Computed values

When LiCNi₃ in Pm3̄m is calculated with GGA-PBEsol, the magnetization M is 0.1 Bohr magnetons per atom.
We ran GGA-PBEsol on LiScS₂ in R3̄m (under biaxial strain of -3% in the (0001) plane) and found that its lattice constant a is 3.537 Å, its c lattice constant is 18.30 Å, its density ρ is 2.916 g/cm3, its average distance from each atom to its closest neighbor is 2.539 Å, its shortest bond length from Li to its first coordination sphere is 2.568 Å and its first-shell Li bond distance (max.) is 2.568 Å. In experiments on unstrained LiScS2 (α-NaFeO2 type, R-3m), a = 3.687, c = 18.318 Å.
We ran MACE-MPA-0+D3(BJ) (machine-learned potential) on Rb₃NbS₄ in I4̄2m and found that its average volume per atom is 39 Å^3/atom.
When SnGe in R-3m (-4.5% biaxial strain in the (11-20) plane) is calculated with MS2, the calculated band gap is 0.0 eV.
We ran r²SCAN on SnSiO₄ in R3̄m (at p = 2 GPa) and found that its lattice constant a is 5.710 Å, its c lattice constant is 27.93 Å, its density ρ is 2.663 g/cm3, its average distance from each atom to its closest neighbor is 1.673 Å, its shortest bond length from O to its first coordination sphere is 1.598 Å and its first-shell O bond distance (max.) is 1.898 Å.
We ran PET-OMAD-S (machine-learned potential) on B2 WMo in Pm-3m (-1.5% uniaxial strain along [111]) (remark: without LO-TO splitting) and found that its top zone-centre optical mode is 189 cm-1.
We ran MACE-MPA-0 (machine-learned potential) on Sn3CGe2 in I-4m2 (+0.75% biaxial strain in the (001) plane) and found that its strain energy E_s is 0.731 meV atom⁻¹ and its average in-plane normal stress (+ tensile, − compressive) is 0.640 GPa.
When hexagonal InGaO₃ is calculated with GGA-PBEsol, the calculated direct band gap is 1.743 eV. In experiments on InGaO3 (β-Ga2O3 type, C2/m), the band gap is 3.3 eV (approximate).
When SnCd₄SeTe₄ in R3m is calculated with PET-OMAD-S (machine-learned potential), the softest optical mode frequency at q = 0 (negative if unstable) is 23.71 cm-1.
When Ga2AlInAsBi3 in Cm is calculated with GGA-PBEsol, the formation energy from the elements is 0.0 eV atom⁻¹.
When platinum (under biaxial strain of +1.2% in the (111) plane) is calculated with LAK, the average volume per atom is 16 Å^3/atom. In the lab, unstrained Pt (Fm-3m) shows a volume of 15.09 Å³/atom (diffraction).
When anti-CdI2-type silver subfluoride is calculated with GGA-PBEsol, the average DOS within approximately ±0.2 eV of the Fermi level is 0.131 states/eV per atom.
When W₁₅Co in Pm3̄m is calculated with EAM (force field), the average volume per atom is 16 Å^3/atom.
We ran Vashishta (force field) on indium phosphide (+2.4% biaxial strain parallel to (001), zero out-of-plane strain) (remark: without LO-TO splitting) and found that its top zone-centre optical mode is 285 cm-1. Measurements on InP (F-43m) find a highest zone-centre phonon of 304 cm⁻¹ (at room temperature, by Raman scattering, on a single crystal).
We ran LDA on MnFe₂ in P3̄m1 (under biaxial strain of -1.5% in the (0001) plane) and found that its average DOS within approximately ±0.2 eV of the Fermi level is 1.498 states/eV per atom, its avg. Fermi velocity v_F is 2.481 10⁵ m/s, its near-E_F spin polarization is 42.94 % and its max. atomic spin moment m_s is 1.919 Bohr magnetons.
When GaAlNAs in P3m1 (keeping the GaAlNP lattice) is calculated with PET-OMAD-S (machine-learned potential), the softest optical mode frequency at q = 0 (negative if unstable) is 87.76 cm-1.